With r²SCAN+rVV10, we obtain for Ni23Ge6Se4 (C222, orthorhombic) a formation energy from the elements of -0.27 eV/atom. Calculations on a (211)-oriented ScNbRu2 surface (F-43m, cubic) with DFT-r2SCAN yield a surface energy γ of 1.58 J/m2. Calculations on Cu2MgSnSe4 (I-42m) with DFT-HSE06 yield a calculated direct band gap of 0.98 eV and a calculated E_gap with SO coupling of 0.90 eV. Calculations on Pm2Sn2O7 (Fd-3m, cubic) with r²SCAN+rVV10 yield a theoretical density of 7.25 g/cc and an energy above the lowest-energy combination of other phases of -123 meV per atom. With HSE06, as a correction to r²SCAN+rVV10, we obtain for a (10-10)-oriented CaSnF6 surface (P-31c, trigonal) an ionisation potential at the HSE06 level of 11.27 eV and a HSE06 electron affinity of 3.19 eV. Calculations on MnPd15Se31I (P1, triclinic) with r²SCAN+rVV10 yield a shear modulus of 20 GPa and a Young's modulus of 52 GPa. Calculations on YPdCu4 (F-43m, cubic) with DFT-r2SCAN yield an atomic volume of 14.3 Å³ per atom. Calculations on Ga38AsN37 (P3, trigonal) with DFT-r2SCAN yield an atomic volume of 11.6 Å³ per atom. Calculations on YMnTi2O6 (P42/nmc) with DFT-r2SCAN (remark: the magnetic order is undecided) yield a magnetization M of 0.10 Bohr magnetons per atom. Calculations on Li8Ba3Sr3Si4N12 (P2, monoclinic) with an estimate of Ce³⁺'s light (PBEsol ΔSCF and a learned potential's force constants, scaled to measurement) yield an est. Ce(III) 5d-to-4f transition energy in emission of 2.00 eV. Calculations on Cu11MnSiO4(PO4)3 (P1, triclinic) with r²SCANh yield a calculated electronic band gap of 1.58 eV. Calculations on FeGa5 (I4/mcm) with DFT-r2SCAN yield a formation energy from the elements of -0.01 eV/atom. With DFT-HSE06, we obtain for Cu3Hg2Al3Te8 (P-4, tetragonal) a calculated direct band gap of 1.40 eV and a calculated E_gap with SO coupling of 1.16 eV. With DFT-r2SCAN, we obtain for CaNi (Cmcm) a magnetization M of 0.00 Bohr magnetons per atom. Calculations on KC4Bi2Se (P2/m, monoclinic) with r²SCAN+rVV10 yield an average surface energy γ_avg of the Wulff particle of 0.43 J/m2, an area fraction of the dominant facet family in the Wulff shape of 78 %, a flatness of the minimum-surface-energy crystal shape of 6.63, a Wulff shape elongation of 1.02, a sphericity of the equilibrium crystal shape of 0.54 and a nanoparticle formation energy (size 5 nm) of -0.154 eV/atom. Calculations on Ni8AlGe7Te8O48 (P312, trigonal) with r²SCAN+U yield a theoretical density of 6.11 g/cc, an energy above the lowest-energy combination of other phases of 37 meV per atom and a DOS at the Fermi level of 0.17 per eV per atom. Calculations on a (01-12)-oriented Y2RuIr3 surface (R-3m, rhombohedral) with DFT-r2SCAN yield a work function φ of 3.73 eV. With DFT-r2SCAN, we obtain for La3CBi (Pnma) a formation energy from the elements of -0.66 eV/atom. Calculations on 1T-NbTe2 (P-3m1, trigonal) with r²SCAN+D4 yield a bulk elastic modulus of 30 GPa. Calculations on Pd4B (Pm, monoclinic) with DFT-r2SCAN yield an atomic volume of 13.3 Å³ per atom. Calculations on RhB (Pnma, orthorhombic) with DFT-r2SCAN yield a formation energy from the elements of -0.36 eV/atom. With DFT-r2SCAN, we obtain for Ba(O2)2 (I41/amd, tetragonal) (remark: the magnetic order is undecided) a magnetization M of 0.40 Bohr magnetons per atom. With r²SCAN, against HSE06's band edges, we obtain for N on O's site in Tl4UO5 (I4/m) a depth of the donor charge transition level from the CBM of 1.91 eV, an acceptor transition level of the dopant relative to the valence-band maximum of 0.57 eV and a deepest defect energy level (above the VBM or below the CBM, whichever is closer) of 0.57 eV. With DFT-r2SCAN, we obtain for Cs2Rb (P42/mnm, tetragonal) a bulk elastic modulus of 2 GPa. Calculations on V16N17 (P-6m2) with DFT-r2SCAN yield a magnetization M of 0.00 Bohr magnetons per atom. Calculations on a (101)-oriented TlReO4 surface (Pbcn, orthorhombic) with r²SCAN+rVV10 yield a surface energy γ of 0.23 J/m2. With DFT-HSE06, we obtain for Sr3Sc4O9 (R3, rhombohedral) a calculated direct band gap of 5.11 eV. Calculations on an interstitial oxygen atom in sigma-Nb2Al with DFT-r2SCAN yield a binding energy Eb of one inserted O atom of 3.16 eV, a V(host + one O atom) − V(host) of 7.9 Å3 and a M_tot(host cell + one O atom) − M_tot(host cell) of 0.00 μB. Calculations on TaGeAs (Pnma, orthorhombic) with DFT-r2SCAN yield a formation energy from the elements of -0.34 eV/atom. Calculations on Zn3(BO3)2 (P-1, triclinic) with DFT-r2SCAN yield a theoretical density of 4.76 g/cc, an energy above the lowest-energy combination of other phases of 75 meV per atom and an energy of cohesion of 5.11 eV/atom. Calculations on Fe2Pd2Pt (P4/m) with DFT-r2SCAN yield an atomic volume of 14.1 Å³ per atom. Calculations on 2H-NbS2 (P63/mmc) with DFT-HSE06 yield a calculated electronic band gap of 0.53 eV. Measurements on it find a band gap of 0 eV (2H, a metal, no gap).